Calculated properties

crystal	symmetry	case	theory	result	experiment
4H-ZnS	-	started as P63mc	Stillinger-Weber (force field)	V/N 20 Å^3/atom	volume = 19.81 Å³/atom (4-layer polytype, diffraction)
HfFe5Sn2Ge2	Cm	-	PBE	minimum first-shell coordination distance d<sub>min</sub> of Ge 2.512 angstrom; longest Ge bond length in the first coordination shell 3.078 angstrom	-